* Ir₂Ti₂Ca (#139), under 5 GPa: DFT-LDA density of states within about 0.2 eV of the Fermi level 0.816 states/eV per atom
* RuW₇ (#12): SevenNet-0 (machine-learned potential) formation energy -0.03 eV per atom
* alpha-AuTi: PBEsol+SOC density of states within about 0.2 eV of the Fermi level 0.536 states/eV per atom
* ordered Mg₀.₅Hg₀.₅S (#160), under 2 GPa: r²SCAN lattice constant a 4.066 Å, lattice constant c 19.73 Å, density 5.097 g/cm³, mean distance to the nearest neighbour 2.453 Å, shortest distance from Hg to its first shell of neighbours 2.530 Å, longest distance from Hg to its first shell of neighbours 2.537 Å
* InSnF5 (Immm), -1.5% biaxial strain in the (001) plane: DD-RSH-CAM calculated band gap 4.69 eV
* Pt3Pd3Ag3In2Ga (Cmm2): BEEF-vdW density of states within about 0.4 eV of the Fermi level 0.318 states/eV per atom, energy of mixing from PtPdAgGa and PtPdAgIn in the P4mm structure 18.18 meV/atom
* BAl2N3 (Cc), -1% biaxial strain in the (100) plane: vdW-DF-cx calculated band gap 2.89 eV
* Ga₂CrTe₄ (#164): TM net magnetic moment 0.52 μB per atom
* Rb2In2PbSn (P4mm): GGA-PBEsol bulk modulus 19 GPa
* HgRb₂Br₃Cl (#8): GGA-PBEsol shear modulus (Hill average) 6.58 GPa, Young's modulus (Hill average) 17.62 GPa, Poisson's ratio (Hill average) 0.339, longitudinal speed of sound in a polycrystal 2.455 km/s, transverse speed of sound in a polycrystal 1.212 km/s
* NbTaLu₂Se₈ (#5): rev-vdW-DF2 density of states within about 0.4 eV of the Fermi level 0.138 states/eV per atom
* VW₃C₂N₂ (#166): r²SCAN volume 9.9 Å³ per atom
* Hg₂Zn₃CdS₅Se (#8), (001) in-plane biaxial strain of +3.6%, no out-of-plane cell relaxation: GGA-PBEsol lowest optical phonon at the zone centre (negative if imaginary) 22.02 cm⁻¹
* RhBaAsO₆ (#149): HSE (remark: without LO-TO splitting) highest zone-center phonon frequency 723 cm⁻¹
* RhTa (#123): BEEF-vdW elastic Debye temperature 318.5 K
* Cd5S2Se2Te (Imm2): PET-MAD-S 1.6 (machine-learned potential) shear modulus (Hill average) 15.61 GPa, Young's modulus (Hill average) 42.40 GPa, Poisson's ratio (Hill average) 0.358, longitudinal speed of sound in a polycrystal 3.650 km/s, transverse speed of sound in a polycrystal 1.715 km/s, elastic Debye temperature 188.1 K
* kesterite CZTSe (#82), [110]–[001] shear strain: +4.5%: PET-OMAD-S+D3(BJ) (machine-learned potential) (remark: without LO-TO splitting) highest zone-center phonon frequency 234 cm⁻¹ [measured: unstrained Cu2ZnSnSe4 (I-4): highest zone-centre phonon 236 cm⁻¹ (powder, Raman)]
* CaPdRhGe2 (I-4m2): HSE calculated band gap 0.00 eV
* BaSrNI (#164): PET-MAD-S 1.6 (machine-learned potential) formation energy -1.38 eV per atom
* BiOsBa₂O₆ (#148), uniaxially strained by +0.75% along [11̄00]: B3LYP (remark: not the ground state) calculated band gap 2.29 eV
* Hg₄Mg₂TeSSe₄ (#12): PET-MAD-S 1.6 (machine-learned potential) lowest optical phonon at the zone centre (negative if imaginary) -89.70 cm⁻¹
* InSbO₄ (indium antimonate) (#14): GGA-PBEsol volume 12.3 Å³ per atom
* SnAgRh₂ (#225): rev-vdW-DF2 volume 16.5 Å³ per atom
* HgSrCs₂Cl₆ (#225): GGA-PBEsol volume 32.2 Å³ per atom